DFT results

Mn1 Ni9 Pt2 [P4/mmm, no. 123] by DFT-PBEsol => density of states within about 0.4 eV of the Fermi level 1.353 states/eV per atom, spin polarisation near the Fermi level -44.67 %, largest spin moment on one atom 3.250 μB
Na4ReN2S [P4/mmm] by SCAN => density of states within about 0.2 eV of the Fermi level 0.173 states/eV per atom
AgCoO2 [R-3m] by DFT-PBEsol (remark: doubtful: the cell is unstable against strain in DFT) => elastic constant C11 314.6 GPa, elastic constant C12 127.6 GPa, elastic constant C13 80.13 GPa, elastic constant C33 146.6 GPa, elastic constant C44 -20.77 GPa
wurtzite InN [P63mc], +1.5% shear strain between [11-20] and [0001] by PET-OMAD-S (machine-learned potential) (remark: without LO-TO splitting) => top optical phonon 554 cm-1; vs experiment: InN (F-43m): highest zone-centre phonon 457 cm⁻¹ (film, Raman scattering)
ScSbSeTe2 [Cm] by PBE+D3(BJ) => density 5.974 g/cm³, mean distance to the nearest neighbour 2.821 Å, lattice constant a 19.67 Å, lattice constant b 4.065 Å, lattice constant c 7.020 Å, β of the conventional cell 97.19 °
Bi1 Cl12 Cs4 Ta1 [R-3m, no. 166], -0.5% biaxial strain in the (0001) plane by PBE0@PBE => calculated band gap 3.03 eV
Al2 Ga1 N3 [Cm, no. 8], -3.6% uniaxial strain along [100] by HSE06@PBE => calculated band gap 4.48 eV; vs experiment: Al2 Ga1 N3 (alloy, P63mc): band gap 4.87 eV (film, optical transmittance and reflectance)
Be1 La3 P1 S4 [P-43m, no. 215], +2% biaxial strain in the (001) plane, other dimensions held by DFT-PBEsol => calculated band gap 1.51 eV
zuktamrurite (iron diphosphide), +3% biaxial strain in the (001) plane by MACE-MPA-0 (machine-learned potential) => lowest optical phonon at the zone centre (negative if imaginary) 192.8 cm⁻¹
In3Ga2Al3P8 [Cm], -0.75% biaxial strain in the (001) plane by SCAN => calculated band gap 1.62 eV
Cd3 Mg1 Se3 Te1 [P3m1, no. 156], +0.5% uniaxial strain along [11-20] by DFT-PBEsol => calculated smallest direct gap 0.586 eV
Al4 Cd1 O8 Zn1 [F-43m, no. 216] by PBE0@PBE => calculated band gap 5.49 eV